Tl₂CaGeSe₄ (space group I4̄2m, tetragonal); MACE-MPA-0 (machine-learned potential); energy of formation -0.75 eV per atom
Sc₂Se (space group I4/mmm, tetragonal), lattice parameters set to Sc₂Te values; r2SCAN; calculated band gap 0.00 eV
BeK₂GeTe₄ (space group I4̄, tetragonal), biaxial ε∥ = +3%, (001) plane; PBEsol; energy relative to the unstrained cell 7.756 meV/atom; mean in-plane stress, positive in tension 1.228 GPa
PtS₂ (space group R3̄m, rhombohedral), biaxial ε∥ = -2.4%, (0001) plane; r²SCAN+D3(BJ); volume 18.9 Å³ per atom [measured: unstrained PtS2 (P-3m1): volume = 18.26 Å³/atom (diffraction)]
RhZnF₆ (space group R3̄, rhombohedral); CHGNet 0.3.0 (machine-learned potential) (remark: without LO-TO splitting); top optical phonon 549 cm⁻¹
Al₃GaN₄ (space group P4̄3m, cubic); vdW-DF2; calculated smallest direct gap 3.190 eV [measured: Al0.75Ga0.25N (alloy, wurtzite, P63mc): band gap = 5.25 eV (film, 300 K, deep-UV photoluminescence)]
BaCs₂Cl₄ (space group I4/mmm, tetragonal); r2SCAN; density 2.908 g/cm³; mean distance to the nearest neighbour 3.085 Å; lattice constant a 5.946 Å; lattice constant c 17.61 Å; mean distance from the Ba site to its 6 nearest neighbours 2.983 Å [measured: BaCs2Cl4 (I-43d): density = 3.75 g/cm³ (Eu-doped)]
Ga₃B₄P₇ (space group I4̄m2, tetragonal); LDA; calculated band gap 0.35 eV
SiGe (space group P3m1); Tersoff (force field); volume 21.3 Å³ per atom
MgCuIr₂ (space group Cmm2, orthorhombic); r2SCAN; volume 14.4 Å³ per atom
AgRhMo₂ (space group Pmmm, orthorhombic), lattice parameters set to Mo₂RhNi values; PBEsol; density of states within about 0.2 eV of the Fermi level 0.736 states/eV per atom; mean Fermi velocity 4.251 10⁵ m/s
Sn₃GeSe₄ (space group Cm, monoclinic), under an applied pressure of 1 GPa; r2SCAN; calculated band gap 1.09 eV
Zr₅Ta₂ (space group I4/mmm, tetragonal); PET-MAD-S 1.6 (machine-learned potential); elastic constant C44 45.48 GPa; Poisson's ratio (Hill average) 0.339; longitudinal speed of sound in a polycrystal 3.760 km/s; transverse speed of sound in a polycrystal 1.856 km/s; elastic Debye temperature 221.7 K
PtCoO2 (space group R-3m), +3% shear strain between [1-100] and [11-20]; PBEsol; electron-phonon coupling constant λ 0.068; electrons' mean free path at 300 K 52.25 nm
InSiS₃ (space group P3̄1m, trigonal), +1% biaxial strain in (0001), no Poisson relaxation; DD-r²SCANH; calculated band gap 2.61 eV
LaSc4P4As (space group Imm2); SevenNet-l3i5 (machine-learned potential); bulk modulus 87 GPa